First-principles data

crystal & space group & system & measured & theory & remark & calculated band gap [eV] \\
\hline
Pd8Si & I4/mmm & - & - & vdW-DF-C09 & - & 0.00 \\
FeAs₄ & C2/m & - & - & PBEsol+DMFT & - & 0.00 \\
PtNiAl2 & - & (110) film, about 8 Å thick & - & HSE06 hybrid DFT & - & 0.00 \\
Ta4Mo3 & C2/m & (100) surface, 10.1 Å film & - & vdW-DF3-opt1 & - & 0.00 \\
BiRhBr₆ & C2 & sheet, 1-layer-thick film & - & rVV10 & - & 1.49 \\
NbCoAl(0 1 0) slab & Pnma & 3.9 Å thick & - & DFT (PBEsol) & - & 0.00 \\
Y₃PtPd₂In₃ & P6̄2m & - & - & r2SCAN meta-GGA & - & 0.00 \\
SiGeS4 & I41/a & - & - & r²SCAN+D3(BJ) & - & 1.47 \\
Ba₄Cu₈Te₅Se₃ & Pm & - & - & HSE06 hybrid DFT & - & 1.37 \\
CsLiGeF₆ & C2 & - & - & optB88-vdW & - & 6.05 \\
SrCaS₂ & I4₁/amd & - & - & PBE0 & - & 4.13 \\
CaPS₃ & C2/m & sheet, 1-layer-thick film & - & HSE06+D3(BJ) & - & 3.74 \\
Ca2MgO3 & Immm & (001) surface, 19.5 Å film & - & HSE06 hybrid DFT & - & 3.12 \\
Sr₆Pt₂Au(112̄0) slab & P3̄1m & 11.1 Å thick & - & DFT (PBEsol) & - & 0.00 \\
Zr₃PtCu₂Al₃(101̄0) slab & P6̄2m & 17.0 Å thick & - & r2SCAN meta-GGA & - & 0.00 \\
Sr₃Mg₂Cd₂La & I4mm & - & - & r2SCAN meta-GGA & - & 0.00 \\
LaLu₃O₆ & Cm & - & - & HSE06 hybrid DFT & - & 5.06 \\
YTaN2O & Pmc21 & (010) surface, 10.9 Å film & bulk YTaN2O (alloy, Pnma): band gap = 2.1 eV (diffuse reflectance) & HSE06 hybrid DFT & - & 3.00 \\
CsKS & Pnma & - & - & MN12-SX & - & 2.85 \\
Hg₃ZnTe₄(112̄0) slab & R3m & 6.8 Å thick & - & HSE06 hybrid DFT & - & 1.61 \\
TiNb₂Si₆ & C222 & - & - & HSE03 & - & 0.00 \\
CdSnO3 & R-3c & - & CdSnO3 (Pnma): band gap = 3.0 eV (powder) & DD-r²SCANH & - & 3.15 \\
NiCo₂Ge₂(112̄0) slab & P6̄m2 & 7.7 Å thick & - & HSE06 hybrid DFT & not the ground state & 0.00 \\
RbHg₂InTe₄ & I222 & - & - & HISS+SOC & - & 2.18 \\
LaTl5S4 & C2/m & (100) surface, 16.6 Å film & - & HISS & - & 1.78 \\
K₂CuVS₄(1 0 0) slab & Fddd & 5.3 Å thick & - & HSEsol & - & 1.14 \\
Pd2AgGa & P4/mmm & (110) surface, 8.2 Å film & - & HSE12s & - & 0.00 \\
Mg₃BeC₂ & Pn3̄m & - & - & HSE06 hybrid DFT & - & 1.39 \\
CaYIr₂Ga & Imm2 & - & - & BEEF-vdW & - & 0.00 \\
MgPd₂Cu(1 1 0) slab & Fm3̄m & 6.4 Å thick & - & DFT (PBEsol) & - & 0.00 \\
HfRhSi & - & (100) film, ~13 Å thick & - & r2SCAN meta-GGA & - & 0.00 \\
MnNi₃(1 0 0) slab & I4/mmm & 5.3 Å thick & bulk MnNi3 (ordered fcc, Pm-3m): band gap = 0 eV (metallic, no gap) & HSE06 hybrid DFT & - & 0.00 \\